Pb3SSeTe (P3m1), As substituting for Se (site 2 of 2), 1 in 6 / hybrid DFT (HSE06) / calculated maximum gap around the Fermi energy: 0.686 eV / calculated occupied-unoccupied gap: 0.000 eV
ScAsS3 (Pnma), Sn substituting for As, 1 in 8 / r2SCAN+D3(BJ) / calculated maximum gap around the Fermi energy: 0.353 eV / calculated occupied-unoccupied gap: 0.188 eV
NiPtTi₂Si₂ (R3m, no. 160), Y atom occupying a Ti lattice site (Y_Ti) (10-fold site), 1 in 8 / DFT (PBEsol) / calculated maximum gap around the Fermi energy: 0.935 eV / calculated occupied-unoccupied gap: 0.000 eV
Ga₂Mg₃Si₃N₈ (P4̄, no. 81), Ni atom occupying a Ga lattice site (Ni_Ga) (site 1 of 2), 1 in 4 / N12 (remark: doubtful) / calculated maximum gap around the Fermi energy: 1.187 eV
21R-SiC (R3m), In substituting for Si (site 5 of 7), 3.57% In / DFT (r2SCAN) / calculated maximum gap around the Fermi energy: 1.760 eV / calculated occupied-unoccupied gap: 0.000 eV; vs expt.: undoped SiC (21R, R3m): band gap = 2.85 eV
2H-silver aluminate / hybrid DFT (HSE06) / calculated maximum gap around the Fermi energy: 2.903 eV / calculated occupied-unoccupied gap: 2.903 eV; vs expt.: AgAlO2 (β, cristobalite type): band gap = 2.95 eV
Cd2HgS2Se (Imm2), P substituting for Se, 1 in 5 / r2SCAN-L (remark: doubtful: the moment doesn't fit the electron count, so bands are partly filled on this k-mesh) / calculated maximum gap around the Fermi energy: 0.406 eV / calculated occupied-unoccupied gap: 0.000 eV
Na₃Cs₃As₂ (R3̄m, no. 166) / RS-DDH / calculated maximum gap around the Fermi energy: 1.014 eV / calculated occupied-unoccupied gap: 1.014 eV
ZnBi2MnO6 (R3) / hybrid DFT (HSE06) / calculated maximum gap around the Fermi energy: 2.251 eV / calculated occupied-unoccupied gap: 2.251 eV / maximum atom-resolved spin moment: 2.731 μB
CaSr₃S₄ (P4/mmm, no. 123), P atom occupying a S lattice site (P_S) (next to 6 Sr), 1 in 16 / DFT (PBEsol) / calculated maximum gap around the Fermi energy: 1.672 eV / calculated occupied-unoccupied gap: 0.000 eV
Ag₃P₁₁ (Cm, no. 8) / HLE16 / calculated maximum gap around the Fermi energy: 1.316 eV / calculated occupied-unoccupied gap: 1.316 eV
magnesium sulfide (MgS) (P6₃mc, no. 186), Se atom occupying a S lattice site (Se_S) (site 2 of 3), 1 in 24 / DFT-LDA / calculated maximum gap around the Fermi energy: 2.912 eV / calculated occupied-unoccupied gap: 2.912 eV
zinc hexafluorotitanate (ZnTiF₆) (R3̄, no. 148), Mg atom occupying a Zn lattice site (Mg_Zn), 1 in 4 / DFT-LDA / calculated maximum gap around the Fermi energy: 4.212 eV / calculated occupied-unoccupied gap: 4.212 eV
2H epsilon-gallium selenide, Bi atom occupying a Ga lattice site (Bi_Ga) (site 1 of 2), 1 in 16 / HSE06+D3(BJ) / calculated maximum gap around the Fermi energy: 1.258 eV / calculated occupied-unoccupied gap: 1.258 eV; vs expt.: undoped GaSe (P-6m2): band gap = 2.03 eV (300 K, quoted from Bube 1960)
Bi₄Pb₇Se₁₃ (P1̄, no. 2) / hybrid DFT (HSE06) / calculated maximum gap around the Fermi energy: 1.027 eV / calculated occupied-unoccupied gap: 1.027 eV; vs expt.: Bi4Pb7Se13 (monoclinic, C2/m): band gap = 0.29 eV
CrSrF₄ (I4/mcm, no. 140) / RS-DDH / calculated maximum gap around the Fermi energy: 6.449 eV / calculated occupied-unoccupied gap: 6.449 eV / maximum atom-resolved spin moment: 3.720 μB
AlGa₆Sb₇ (P1, no. 1), Cd atom occupying a Ga lattice site (Cd_Ga) (site 5 of 6), 1 in 12 / hybrid DFT (HSE06) / calculated maximum gap around the Fermi energy: 0.830 eV / calculated occupied-unoccupied gap: 0.000 eV
wurtzite-stannite CdCu₂SiS₄ / HLE17 / calculated maximum gap around the Fermi energy: 1.994 eV / calculated occupied-unoccupied gap: 1.994 eV; vs expt.: band gap = 2.45 eV (orthorhombic)
scheelite-type silver perrhenate, Pb atom occupying an Ag lattice site (Pb_Ag), 12.5% Pb / DFT-LDA / calculated maximum gap around the Fermi energy: 1.881 eV / calculated occupied-unoccupied gap: 0.000 eV
ZnCd₂PbSe₄ (Cm, no. 8) / hybrid DFT (HSE06) / calculated maximum gap around the Fermi energy: 0.943 eV / calculated occupied-unoccupied gap: 0.943 eV
Sc₂Sr₂O₅ (C2/m, no. 12), neutral vacancy on the O sublattice (V_O) (4-fold site), 36-atom cell / hybrid DFT (HSE06) / calculated maximum gap around the Fermi energy: 3.328 eV / calculated occupied-unoccupied gap: 1.672 eV
Rb₂Li₄SbBi (Pmm2, no. 25), neutral vacancy on the Rb sublattice (V_Rb) (site 2 of 2), 32-atom cell / DFT-LDA / calculated maximum gap around the Fermi energy: 0.611 eV / calculated occupied-unoccupied gap: 0.000 eV
PZT 50/50 (Pb₂ZrTiO₆) (Pmm2, no. 25) / SCAN / calculated maximum gap around the Fermi energy: 2.721 eV / calculated occupied-unoccupied gap: 2.721 eV
Zn₃Sr₄SF₁₃ (P6̄2m, no. 189), middle pair / vdW-DF-cx / calculated maximum gap around the Fermi energy: 3.526 eV / calculated occupied-unoccupied gap: 0.000 eV
Al₂GaInN₄ (I4̄2m, no. 121), neutral Ga-on-N antisite (Ga_N), 40-atom cell / hybrid DFT (HSE06) / calculated maximum gap around the Fermi energy: 1.608 eV / calculated occupied-unoccupied gap: 1.214 eV
Cd₇Se₃Te₄ (R3m, no. 160), Br atom occupying a Te lattice site (Br_Te) (site 1 of 4), 1 in 12 / hybrid DFT (HSE06) / calculated maximum gap around the Fermi energy: 0.640 eV / calculated occupied-unoccupied gap: 0.000 eV
In4P3As (P-4m2), neutral As vacancy, 32-atom cell / DFT (r2SCAN) / calculated maximum gap around the Fermi energy: 0.645 eV / calculated occupied-unoccupied gap: 0.000 eV
Rh2O3(II)-type Fe2O3 (Pbcn), C substituting for O (site 1 of 2), 1 in 24 / hybrid DFT (HSE06) (remark: doubtful: the run may have ended in a false, metastable or unconverged electronic or spin state) / calculated maximum gap around the Fermi energy: 1.431 eV / calculated occupied-unoccupied gap: 1.431 eV / total magnetic moment per cell: 50 μB; vs expt.: undoped Fe2O3 (α, R-3c): band gap = 2.2 eV (pure)
Zn₃Cd₄SeS₆ (C2, no. 5), close pair / r2SCAN+SOC / calculated maximum gap around the Fermi energy: 1.642 eV / calculated occupied-unoccupied gap: 1.642 eV
InCsF₃ (R3̄, no. 148) / DSH / calculated maximum gap around the Fermi energy: 5.562 eV / calculated occupied-unoccupied gap: 5.562 eV
Li₆NCl₃ (P3̄m1, no. 164), neutral Cl-on-N antisite (Cl_N), 40-atom cell / hybrid DFT (HSE06) (remark: doubtful: a hybrid seldom loses a moment, so this one has probably kept a false state from its start) / calculated maximum gap around the Fermi energy: 3.354 eV / calculated occupied-unoccupied gap: 0.000 eV / total magnetic moment per cell: 0.000 μB / maximum atom-resolved spin moment: 0.000 μB
Bi₂MgSrCs₂ (P4̄m2, no. 115) / DD-r2SCANH / calculated maximum gap around the Fermi energy: 1.462 eV / calculated occupied-unoccupied gap: 1.462 eV